Simulation summary

| crystal | space group | system | experiment | method | remark | result |
|---|---|---|---|---|---|---|
| cubic Ga2Co21B6 | Fm-3m | - | - | r²SCAN | - | vibrational free energy (50 K) 49 meV/atom; vibrational free energy (100 K) 48 meV/atom; vibrational free energy (200 K) 36 meV/atom; vibrational free energy (298 K) 15 meV/atom; vibrational free energy (600 K) -88 meV/atom; vibrational free energy (1000 K) -283 meV/atom |
| tetragonal BeCdSe2 | I-42d | - | - | r²SCAN | signs depend on the cell's orientation | second-harmonic coefficient (d14) 15.4 pm/V |
| rhombohedral Al7Cu2Y2La | R-3m | - | - | r²SCAN | - | plasma energy 3.8 eV; root mean square Fermi speed 0.48 ×10⁶ m/s; coupling weighted logarithmic mean phonon energy 20 meV; coupling weighted root mean square phonon energy 24 meV; lambda times mean square phonon energy 180 meV²; phonon energy below which half of lambda lies 20 meV |
| rhombohedral ScY3O6 | R-3 | - | - | r²SCAN | - | band edge's slope at 300 K (conduction edge at a fixed lattice) -0.44 meV/K; band edge's zero point shift (conduction edge at a fixed lattice) -226 meV; band edge's shift at 300 K (conduction edge at a fixed lattice) -297 meV |
| orthorhombic SnZrO4 | Cmmm | p-type transport | - | HSE06 + SOC | - | Seebeck coefficient at 600 K (doping 1e+18 per cm³) 656 μV/K; Seebeck coefficient at 600 K (doping 1e+19 per cm³) 458 μV/K; Seebeck coefficient at 600 K (doping 1e+20 per cm³) 265 μV/K; Seebeck coefficient at 600 K (doping 1e+21 per cm³) 106 μV/K |
| tetragonal Pd2DySi2 | I4/mmm | - | - | r²SCAN | - | plasma energy 5.6 eV; root mean square Fermi speed 0.70 ×10⁶ m/s; states of both spins at Fermi level 0.41 per eV per atom; electron phonon coupling lambda 0.39; transport electron phonon coupling 0.41; phonon energy below which half of the transport coupling lies 13 meV |
| tetragonal In2AgAsS2 | I-4m2 | negative charge carriers (e⁻) | - | r2SCAN + SOC | The undoped crystal's own electrons and holes change the coefficient by 10 μV/K or more up to 10¹⁸ per cm³ at 600 K and up to 10¹⁹ at 900 K, and the second set's often at heavier doping and lower temperature too. Those values hang on the gap, and on giving electrons and holes the same relaxation time. r2SCAN usually makes a gap too narrow. HSE06 gives these bands a gap of 0.77 eV | Seebeck coefficient at 600 K (doping 1e+18 per cm³) -188 μV/K; Seebeck coefficient at 600 K (doping 1e+19 per cm³) -112 μV/K |
| delafossite CuFeO2 | R-3m | at 300 K | thermal conductivity = 8.6 W/(m K) (301 K) | r2SCAN+U | - | lattice thermal conductivity (a) 17 W/(m K); lattice thermal conductivity (b) 17 W/(m K); lattice thermal conductivity (c) 35 W/(m K) |
| KCuNpS3 | Cmcm | at 300 K | - | r²SCAN | - | median free path (heat carriers) 35 nm; median speed (heat carriers) 2.3 km/s; median lifetime (heat carriers) 15 ps |
| tetragonal WLi6N4 | P42/nmc | negative charge carriers (e⁻) | - | r2SCAN + SOC | - | highest power factor over relaxation time (with a coefficient of at least 100 microvolt per K, 300 K) 11 ×10¹⁰ W/(m K² s) |
| tetragonal Cu2Bi2O2TeS | P4mm | - | - | r2SCAN + SOC | The undoped crystal's own electrons and holes change the coefficient by 10 μV/K or more up to 10²⁰ per cm³ at 300 K, up to 10²⁰ at 600 K and up to 10²¹ at 900 K, and the second set's often at heavier doping and lower temperature too. Those values hang on the gap, and on giving electrons and holes the same relaxation time. r2SCAN usually makes a gap too narrow. HSE06 gives these bands a gap of 0.27 eV | undoped Seebeck coefficient (a, 300 K) 37 μV/K; undoped Seebeck coefficient (a, 600 K) 27 μV/K; undoped Seebeck coefficient (a, 900 K) 11 μV/K; undoped Seebeck coefficient (c, 300 K) 70 μV/K; undoped Seebeck coefficient (c, 600 K) 41 μV/K; undoped Seebeck coefficient (c, 900 K) -154 μV/K |
| HoAgPb | P63mc | holes | - | r2SCAN + SOC | The undoped crystal's own electrons and holes change the coefficient by 10 μV/K or more up to 10²⁰ per cm³ at 300 K, up to 10²¹ at 600 K and up to 10²¹ at 900 K, and the second set's often at heavier doping and lower temperature too. Those values, of which some even have their sign reversed, hang on the overlap, and on giving electrons and holes the same relaxation time. r2SCAN can close a real gap | Seebeck coefficient at 600 K (doping 1e+18 per cm³) -28 μV/K; Seebeck coefficient at 600 K (doping 1e+19 per cm³) -27 μV/K; Seebeck coefficient at 600 K (doping 1e+20 per cm³) -27 μV/K; Seebeck coefficient at 600 K (doping 1e+21 per cm³) 16 μV/K |
| monoclinic Yb2LiCl5 | C2/c | - | - | r²SCAN | - | rms displacement along one axis at 0 K (Li) 0.105 Å; rms displacement along one axis at 0 K (Yb) 0.041 Å; rms displacement along one axis at 0 K (Cl) 0.059 Å |
| Cu2MgS2 | P-3m1 | electrons | - | HSE06 + SOC | - | Seebeck coefficient at 300 K (doping 1e+18 per cm³) -286 μV/K; Seebeck coefficient at 300 K (doping 1e+19 per cm³) -116 μV/K; Seebeck coefficient at 300 K (doping 1e+20 per cm³) -30 μV/K |
| Cu2MgSnTe4 | I-42m | electrons | - | HSE06 + SOC | - | Seebeck coefficient at 900 K (doping 1e+18 per cm³) -363 μV/K; Seebeck coefficient at 900 K (doping 1e+19 per cm³) -380 μV/K; Seebeck coefficient at 900 K (doping 1e+20 per cm³) -204 μV/K; Seebeck coefficient at 900 K (doping 1e+21 per cm³) -84 μV/K |
| monoclinic Sn4TeS3 | Pm | negative charge carriers (e⁻) | - | HSE06 + SOC | - | highest power factor over relaxation time (with a coefficient of at least 100 microvolt per K, 300 K) 7.8 ×10¹⁰ W/(m K² s); highest power factor over relaxation time (with a coefficient of at least 100 microvolt per K, 600 K) 30 ×10¹⁰ W/(m K² s) |